Compound; Symmetry; Theory; Remark; Bulk/shear modulus ratio; Longitudinal sound velocity vL [km/s]; S-wave velocity VS [km/s]; Debye sound velocity vD [km/s]; θ_Debye [K]; Minimal lattice thermal conductivity (k_min) [W m-1 K-1]; lab value
PaBiS₄; C2/m; r2SCAN+rVV10; -; 1.80; 3.05; 1.72; 1.92; 190; 0.40; -
V3O4F2; Pmn21; r2SCAN+U; -; 2.17; 8.31; 4.44; 4.96; 673; 2.0; -
AgIrBa₄; C2/c; r2SCAN; metallic, and in good metals electrons carry most of the heat; 2.30; 2.04; 1.07; 1.20; 102; 0.19; -
Al₅Ti₂Sc; I4/mmm; r2SCAN; metallic, and in good metals electrons carry most of the heat; 1.29; 7.86; 4.85; 5.35; 624; 1.5; -
SbSeS₅; P1; r2SCAN+rVV10; -; 1.99; 2.26; 1.24; 1.38; 135; 0.28; -
Ti₂S₃; P2₁/m; r2SCAN; metallic, and in good metals electrons carry most of the heat; 1.52; 6.20; 3.67; 4.07; 463; 1.1; -
Zr2Ni4InAl; P-3m1; r2SCAN; metallic, and in good metals electrons carry most of the heat; 2.46; 5.59; 2.87; 3.22; 386; 1.0; -
Zn₁₁La; I4₁/amd; r2SCAN; metallic, and in good metals electrons carry most of the heat; 1.60; 4.73; 2.76; 3.06; 363; 0.91; Debye temperature 353 K (single crystal, calorimetric, relaxation calorimetry)
YCa₂Se₃; Immm; r2SCAN+rVV10; metallic, and in good metals electrons carry most of the heat; 1.52; 5.16; 3.06; 3.38; 346; 0.74; -
CaLaGe2; Amm2; r2SCAN; metallic, and in good metals electrons carry most of the heat; 1.51; 4.65; 2.76; 3.05; 307; 0.65; -
Sr3CaRh8; R3m; r2SCAN; metallic, and in good metals electrons carry most of the heat; 3.02; 4.59; 2.20; 2.47; 278; 0.71; -
Hf3RhPd2Ga3; P-6; r2SCAN; metallic, and in good metals electrons carry most of the heat; 2.13; 4.78; 2.57; 2.87; 333; 0.84; -
ilmenite BiAgO₃; -; r2SCAN; -; 8.02; 3.58; 1.17; 1.33; 162; 0.55; -
Ag9Au2Sn; P4/mmm; r2SCAN; metallic, and in good metals electrons carry most of the heat; 4.18; 3.45; 1.47; 1.66; 189; 0.52; -
Ga₂RuNi; Fm-3m; r2SCAN; metallic, and in good metals electrons carry most of the heat; 3.07; 5.44; 2.59; 2.91; 371; 1.1; -
ZnMgYLa; P4mm; r2SCAN; metallic, and in good metals electrons carry most of the heat; 1.95; 3.91; 2.16; 2.41; 239; 0.51; -
BiOF; Pnma; r2SCAN+rVV10; -; 2.29; 3.64; 1.91; 2.14; 262; 0.71; -
GaRhLa; P-62m; r2SCAN; metallic, and in good metals electrons carry most of the heat; 4.20; 3.84; 1.63; 1.85; 200; 0.52; -
CdRhTb₄; F-43m; r2SCAN; metallic, and in good metals electrons carry most of the heat; 2.15; 3.35; 1.80; 2.00; 201; 0.44; -
C14H28Eu2N4O24; P-1; r2SCAN+rVV10; -; 2.22; 4.17; 2.21; 2.47; 350; 1.1; -
C₂H₈B₂F₆LiNO; Cmcm; r2SCAN+rVV10; -; 1.69; 4.29; 2.47; 2.74; 393; 1.2; -
Pd₂Ni₆Fe; C2/m; r2SCAN; metallic, and in good metals electrons carry most of the heat; 2.36; 5.71; 2.97; 3.32; 435; 1.3; -
SnF₄; I4/mmm; r2SCAN+rVV10; -; 1.41; 4.90; 2.96; 3.27; 418; 1.1; -
CrTi6O12; P-1; r2SCAN+U; -; 2.41; 8.38; 4.33; 4.85; 668; 2.0; -